{"formula": "LaCuCdAs2", "sg": "P3m1", "xc": "DFT-PBEsol", "ΔEf [eV/atom]": -0.7}
{"formula": "Ba3HfZr2As6", "sg": "#12", "xc": "SevenNet-0 (machine-learned potential)", "average volume per atom [Å^3/atom]": 28}
{"formula": "SrCaIrGaO6", "sg": "#8", "case": "-2% uniaxial strain along [001]", "xc": "DFT-PBEsol", "average volume per atom [Å^3/atom]": 12}
{"formula": "Li4CdN2", "sg": "C2/m", "case": "+1.2% biaxial strain in the (0001) plane", "xc": "DFT-HSE06", "strong-absorption onset (α = 10 μm⁻¹) [eV]": 2.877, "reflectivity at 589 nm [%]": 21.01, "index of refraction at 589 nm": 2.692, "index of refraction at 193 nm": 1.664, "extinction coefficient at 193 nm": 1.465}
{"formula": "CaBi3Fe3TiO12", "sg": "R3", "xc": "DFT-PBEsol", "remark": "doubtful", "average volume per atom [Å^3/atom]": 12}
{"formula": "ZrSn3Se8", "sg": "P-3m1", "xc": "DFT (LDA)", "min. optical phonon freq. at Γ (imag. as negative) [cm^-1]": 27.31}
{"formula": "MgZn2O3", "sg": "P3m1", "case": "+2.4% uniaxial strain along [11-20], other dimensions held", "experiment": "MgZn2O3 (alloy, P63mc): band gap 3.99 eV (film, optical transmission)", "xc": "r2SCAN+D3(BJ)", "computed band gap Eg [eV]": 1.7}
{"formula": "BaAgLiSe2", "sg": "#67", "xc": "TM", "ΔEf [eV/atom]": -1.2}
{"formula": "Ni5Pd", "sg": "#123", "case": "no spin", "xc": "WC", "remark": "doubtful: it includes the strain energy of another functional's geometry", "total energy relative to the FM-initialised calculation [meV per Ni atom]": 48.27}
{"formula": "TiMo5Ir2", "sg": "#115", "case": "+1.5% uniaxial strain along [100]", "xc": "MACE-MPA-0 (machine-learned potential)", "average volume per atom [Å^3/atom]": 15}
{"formula": "FeC6Si2N6", "sg": "#164", "xc": "r2SCAN+rVV10", "average volume per atom [Å^3/atom]": 15}
{"formula": "CsBrF6", "sg": "R-3m", "xc": "DFT-HSE06", "remark": "doubtful", "orientationally averaged effective hole mass (harmonic average) [m_0]": 6.501}
{"formula": "GeSiC", "sg": "#119", "xc": "DFT-PBEsol", "average volume per atom [Å^3/atom]": 14}
{"formula": "Hg3SnS4", "sg": "#221", "xc": "DFT-HSE06", "computed band gap Eg [eV]": 0.0}
{"formula": "Pt2NiAl3", "sg": "#72", "xc": "DFT-PBEsol", "reflectivity at 589 nm [%]": 65.30, "index of refraction at 589 nm": 2.639, "extinction coefficient at 589 nm": 4.144, "index of refraction at 193 nm": 1.098, "extinction coefficient at 193 nm": 1.823}
{"formula": "BaAu2", "sg": "#191", "xc": "DFT-HSE06", "average DOS within approximately ±0.2 eV of the Fermi level [states/eV per atom]": 0.277, "G_Hill [GPa]": 17.77, "VRH Young's modulus [GPa]": 47.16, "c11 [GPa]": 86.36, "c12 [GPa]": 56.09, "c13 [GPa]": 28.00}